ordered InGa0.5Al0.5O3 [Cm], +4.5% biaxial strain in the (001) plane, other dimensions held
functional: DFT-PBEsol
electron effective mass m*: 0.18 mₑ

Co-Ni-Al compound CoNiAl [Cm], -2% biaxial strain in the (001) plane
functional: PET-OMat-S (machine-learned potential)
strain energy Es: 7.966 meV atom⁻¹
half-trace of the in-plane stress tensor (compression negative): -5.692 GPa

cesium gold gallium iodide Cs2AuGaI6 [P4/mmm]
functional: MACE-MPA-0 (machine-learned potential)
Voigt–Reuss–Hill shear modulus: 7.92 GPa
Hill-averaged Young's modulus: 20.61 GPa
C11: 34.62 GPa
C12: 12.64 GPa
C13: 12.26 GPa
C33: 19.19 GPa

ordered Sc0.5Al0.5YN2 [P-42m]
functional: SevenNet-l3i5+D3(BJ) (machine-learned potential)
bulk modulus: 132 GPa

BGa2P3 [Imm2], at 5 GPa
functional: PBE+D4
electron effective mass m*: 0.33 mₑ

ordered In0.2Ga0.6Al0.2P [R3m], +2.25% biaxial strain in the (0001) plane, other dimensions held
functional: DFT-PBEsol
lowest zone-center optical phonon frequency (negative if imaginary): 48.07 1/cm

Mg3S2Se [P-3m1], +2% biaxial strain in the (11-20) plane
functional: PET-MAD-S 1.6 (machine-learned potential)
volume: 19.1 Å³/atom

alpha-Ti
functional: GFN1-xTB (tight binding)
θD from elastic constants: 455.0 K
lab value: Debye temperature = 420 K (compiled low-temperature limit)